Computed values

Task: estimate the HSEsol+SOC result for AgInGa₅ in P4/mmm, no. 123.
Answer: atomic volume 19.5 Å3/atom

Task: estimate the SCAN result for Mg3HgZnS5 in R3m (remark: doubtful: it includes the strain energy of another functional's geometry).
Answer: E_form -1.21 eV per atom

Task: estimate the DFT-PBEsol result for Mg₄Zn₃CdSe₈ in C2, no. 5 (+4.5% strain applied along the [001] axis).
Answer: hole conductivity effective mass (directional harmonic mean) 0.408 m0, E(ε) − E(0) 7.389 meV atom⁻¹ and longitudinal stress in uniaxial tension (+) or compression (−) 2.112 GPa

Task: estimate the BEEF-vdW result for BaV₃O₈ in C2/m, no. 12 (-1% biaxial strain parallel to (001)).
Answer: net magnetic moment μ 0.08 μB/atom

Task: estimate the PET-OMat-S (machine-learned potential) result for HfTiZr₄Sn₄ in P4/m, no. 83 (remark: without LO-TO splitting).
Answer: top zone-centre optical mode 232 cm-1

Q: What does r²SCAN+D4 give for C12H10CuN12 in P-1 (+1.5% biaxial strain in the (001) plane, other dimensions held)?
A: The highest spin magnetic moment among all atomic sites is 0.679 Bohr magnetons.

Task: estimate the optB88-vdW result for BaCuAg₂In in I4mm, no. 107.
Answer: density of states N(E) averaged over approximately E_F ± 0.2 eV 0.475 states/eV per atom

Task: estimate the DFT-PBEsol result for RbInI4O12 in C2 (remark: doubtful).
Answer: hole conductivity effective mass (directional harmonic mean) 2.372 m0

Q: What does HSE06+BSE give for Rb₂LiAlH₆ in Fm-3m, no. 225?
A: The E_b^exc of the direct-exciton ground state is 0.594 eV, the power reflection coefficient at 589 nm is 12.42 % and the refractive index n (λ = 589 nm) is 2.089.

Task: estimate the DFT-HSE06 result for LiNbIrAl in F-43m, no. 216.
Answer: theoretical lowest direct bandgap 1.561 eV and hole conductivity effective mass (directional harmonic mean) 0.258 m0

Q: What does DFT-r2SCAN give for Al₅P₂As₂Sb in C2, no. 5?
A: The hole conductivity effective mass (directional harmonic mean) is 0.373 m0, the arithmetic mean of the Voigt and Reuss shear moduli is 44.76 GPa, the E_VRH is 112.4 GPa, the polycrystalline Poisson's ratio ν (Hill average) is 0.256 and the empirically predicted hardness H_V is 6.758 GPa.

Task: estimate the DFT-HSE06 result for Cr₂PdTe₆ in P-31m, no. 162 (at a pressure of 4 GPa).
Answer: theoretical band gap E_g 0.00 eV

Q: What does DFT-r2SCAN give for HgAsSb in P3m1, no. 156 (+2% biaxial strain parallel to (0001), zero out-of-plane strain)?
A: The theoretical band gap E_g is 0.00 eV.

Task: estimate the DFT-PBEsol result for PuSi in Pnma.
Answer: a-axis lattice constant 7.812 Å, unit-cell edge length b 3.810 Å, c lattice constant 5.622 Å, mass density 10.80 g/cm^3 and avg. NN distance r_NN 2.673 Å
Experiment gives it a = 7.933, b = 3.847, c = 5.727 Å (diffraction, on the paper's own axes) and a density of 10.15 g/cm³ (orthorhombic, B27 (FeB type), calculated from lattice constants, X-ray).

Q: What does CHGNet 0.3.0+D3(BJ) (machine-learned potential) give for Al₂Te₃ in I4₁md, no. 109 (+1.2% strain applied along the [110] axis)?
A: The atomic volume is 31.8 Å3/atom.

Task: estimate the PET-MAD-S 1.6 (machine-learned potential) result for PbSi₇C₃Ge₅ in R3m, no. 160.
Answer: K_0 93 GPa